Simulation summary

Ge4Sn [C2/m] / PBEsol / V/N 25.1 Å³/atom
Ir₃Ga [I4/mcm] / PBEsol / V/N 14.1 Å³/atom
Ba2LuPO6 [Fm-3m], -0.8% biaxial strain in the (001) plane / HISS+SOC / V/N 12.3 Å³/atom
Hf₂SnS₂Se₄ [P3m1], under biaxial strain of -3% in the (0001) plane / PET-OMAD-S+D3(BJ) (machine-learned potential) / V/N 21.3 Å³/atom
AlVCl₆ [R3̄] / PBEsol / V/N 20.2 Å³/atom
GaP [P63/mmc] / MS-B86bl / V/N 16.8 Å³/atom; vs experiment: GaP (F-43m): volume 20.24 Å³/atom (diffraction)
ordered AgBr₀.₅Cl₀.₅ [Cmmm] / PBEsol / V/N 28.4 Å³/atom
defect chalcopyrite MgGa₂Se₄ / PBEsol / V/N 24.9 Å³/atom